LDA run on tolbachite (cupric chloride), sheet, thickness of 3 layers finished: maximum atom-resolved spin moment = 0.354 Bohr magnetons
PBE run on theta-aluminium oxide, Zr dopant on an Al site (4-fold site), 1/12 substitution (remark: doubtful) finished: maximum atom-resolved spin moment = 0.579 Bohr magnetons
PBEsol run on CoFeLi₂O₄ (C2/m) finished: maximum atom-resolved spin moment = 0.922 Bohr magnetons
r²SCAN run on TaTiO₄(110) (I4₁md), slab thickness = 9.5 Å finished: maximum atom-resolved spin moment = 0.677 Bohr magnetons
PBEsol run on Fe2CoO3 (I4/mmm), (001) surface, 19.0 Å film finished: maximum atom-resolved spin moment = 3.677 Bohr magnetons
PBE run on Eu₄Cl₅F₃ (P-43m) finished: maximum atom-resolved spin moment = 6.826 Bohr magnetons
r²SCAN run on CrAuS₂ (R-3m) finished: maximum atom-resolved spin moment = 2.960 Bohr magnetons
PBE run on palladium, (10-10) film, thickness of about 14 Å, with substitution of the outermost Pd by Rh (remark: doubtful) finished: maximum atom-resolved spin moment = 0.343 Bohr magnetons
LDA run on thortveitite-type manganese(II) pyrovanadate (remark: not the ground state) finished: maximum atom-resolved spin moment = 4.501 Bohr magnetons; vs expt.: Mn2V2O7 (alpha, triclinic, P-1): ordered moment = 5.19 μB (single crystal, for Mn, 4 K, single-crystal neutron diffraction refinement)
revTPSS run on ilmenite-type manganese metagermanate finished: maximum atom-resolved spin moment = 4.464 Bohr magnetons; vs expt.: ordered moment = 4.6 μB (for Mn, 4.2 K, time-of-flight neutron powder diffraction)
RPBE run on AlFeF₅(100) (Immm), slab thickness = 3.6 Å finished: maximum atom-resolved spin moment = 3.506 Bohr magnetons
PBEsol run on TiMoS₃Te (P3m1) finished: maximum atom-resolved spin moment = 0.219 Bohr magnetons